According to r2SCAN, Ca2RhSi in Cmcm has a volume of 22.0 Å³/atom.

At the r2SCAN level, Ti₅Ge in Cmcm shows a volume of 16.4 Å³/atom.

According to SCAN, CsAlSe₂ in C2/c has a volume of 34.4 Å³/atom.

According to r2SCAN, Mg₂Ga₂Tc₂O₉ in P3̄c1 has a volume of 10.3 Å³/atom.

At the r2SCANh level, PbTa₄O₁₁ in R32 shows a volume of 12.9 Å³/atom. In the lab, PbTa4O11 (R3) shows a volume of 12.94 Å³/atom (diffraction).

According to r2SCAN, YNi₂Au₃ in C222₁ has a volume of 16.5 Å³/atom.

According to r2SCAN, Ni₂Pd₅Cu₄Au in Pmma has a volume of 13.3 Å³/atom.

At the r2SCAN level, Mn₃Pt in P4̄m2 shows a volume of 14.6 Å³/atom. As measured, Mn3Pt (Pm-3m) has a volume of 14.08 Å³/atom (diffraction).